First-principles data

HSE06 hybrid DFT predicts that CaYPt2Ga (Imm2) has a density of electronic states g(E) within roughly 0.2 eV on either side of the Fermi level of 0.526 states/eV per atom, an arithmetic mean of the Voigt and Reuss shear moduli of 36.87 GPa, a Hill Young's modulus EH of 98.30 GPa, a ν (Hill average) of 0.333, a longitudinal sound speed in the polycrystalline material of 3.972 km/s and a transverse elastic wave velocity in the polycrystal of 1.988 km/s.

r2SCAN meta-GGA gives CrFe5Al4 (P4/mmm) (remark: doubtful: the cell isn't fully relaxed) a density of electronic states g(E) within roughly 0.2 eV on either side of the Fermi level of 0.700 states/eV per atom, a spin polarization ratio near the Fermi energy of 0.74 %, a largest local magnetic moment (spin contribution) of 2.442 Bohr magnetons and an element-resolved orbital moment for the most magnetic element of 0.033 Bohr magnetons.

PET-OMAD-S+D3(BJ) (machine-learned potential) predicts that Hf3Si3N8 (C2) ((001) in-plane biaxial strain of +1%) has a cell volume per atom of 11 Å^3/atom.

PET-OMat-S (machine-learned potential) predicts that YLu2Sc3Pd6 (Immm) (+1% uniaxial strain along [001]) has a cell volume per atom of 20 Å^3/atom.

MACE-MPA-0 (machine-learned potential) predicts that V7Rh (I4/mmm) has a ΔEf of -0.2 eV per atom.

MACE-MPA-0 (machine-learned potential) gives HfZrV6Ge4 (Amm2) ((001) in-plane biaxial strain of -1.2%) a cell volume per atom of 15 Å^3/atom.

BEEF-vdW predicts that Rb2NiPbO4 (P2/m) has a largest local magnetic moment (spin contribution) of 1.541 Bohr magnetons.

GGA-PBEsol gives a sheet of titanium disulfide (remark: doubtful) a work function of 5.7 eV.

GGA-PBEsol predicts that AuCu (Pm-3m) ((001) in-plane biaxial strain of +1.2%) (remark: doubtful: the k-mesh, or the interpolation on it, may be too coarse) has a strain-induced change in total energy of -1.112 meV/atom.

HSE06 hybrid DFT gives Fe7Pb7F34 (C2/m) (remark: not the ground state) a cell volume per atom of 15 Å^3/atom. When it is measured, the volume is 14.24 Å³/atom (diffraction).

PBEsol+DMFT gives ZrV2CrC4 (R3m) a maximum dynamically screened moment of a d shell in the paramagnetic state of 0.681 Bohr magnetons, a max. d-shell μ_inst of 2.002 Bohr magnetons and a mass enhancement m*/m of 1.400.

r2SCAN meta-GGA gives Lu3RuGa2Zn3 (P-62m) (in the unit cell of Sc3RuGa2Zn3) (remark: doubtful) an arithmetic mean of the Voigt and Reuss shear moduli of 35.86 GPa, a Hill Young's modulus EH of 97.97 GPa, a ν (Hill average) of 0.366, a longitudinal sound speed in the polycrystalline material of 4.066 km/s, a transverse elastic wave velocity in the polycrystal of 1.869 km/s and an elastic Debye temperature θD of 242.5 K.